zinc-blende BeS (space group F-43m) / PBE / formation energy: -1.06 eV/atom [measured: formation enthalpy = -233 kJ/mol, or -1.21 eV/atom (298 K, thermochemical tables)]
trigonal antimony triiodide / r²SCANh / formation energy: -0.39 eV/atom [measured: formation enthalpy = -100.42 kJ/mol, or -0.26019 eV/atom (298 K)]
zinc-blende ZnS (space group #216) / HSE06+D3 / formation energy: -0.96 eV/atom [measured: formation enthalpy = -206.1 kJ/mol]
Heusler Co2TiAl (space group #225) / revPBE+D3 / formation energy: -0.68 eV/atom [measured: formation enthalpy = -220 kJ/mol (powder, 298 K, high-temperature direct synthesis calorimetry)]
hexagonal holmium manganite (space group #185) / SCAN / formation energy: -3.08 eV/atom
BaTm2ZnO5 (space group Pnma) / r²SCAN+D3 / formation energy: -3.29 eV/atom
K3B6O10Cl (space group R3m) / vdW-DF-cx / formation energy: -2.46 eV/atom
CsTa3O6(SeO3)2 (space group #164) / LAK / formation energy: -2.40 eV/atom
cubic cadmium(II) sulfide (space group #216) / r²SCANh / formation energy: -0.84 eV/atom [measured: formation enthalpy = -148 kJ/mol, or -0.765 eV per atom (give or take 0.022, at 298 K, by oxide melt solution calorimetry)]
CsAg5Te3 (space group #136) / optB88-vdW / formation energy: -0.29 eV/atom
sodium chlorate (NaClO3) (space group #198) / HSE06 / formation energy: -0.63 eV/atom [measured: formation enthalpy = -0.742 eV/atom]
sodium lutetium sulfide (NaLuS2) (space group #166) / PBEsol / formation energy: -1.84 eV/atom
skutterudite iridium triantimonide / LAK / formation energy: -0.39 eV/atom [measured: formation enthalpy = -182 kJ/mol, or -0.4716 eV/atom (powder, high-temperature direct synthesis calorimetry)]
Pt2Al3 (space group #164) / r²SCAN+D4 / formation energy: -1.07 eV/atom [measured: formation enthalpy = -475 kJ/mol (quoted from the de Boer and Pretorius compilations)]
berthierite (FeSb2S4) / r²SCAN0 / formation energy: -0.50 eV/atom [measured: formation enthalpy = -256.2 kJ/mol (298.15 K, critical compilation of equilibrium and calorimetric data)]
L21 Ni2HfGa / MACE-MPA-0 (a learned potential that was trained on PBE), at its own relaxed structure and not DFT's / formation energy: -0.56 eV/atom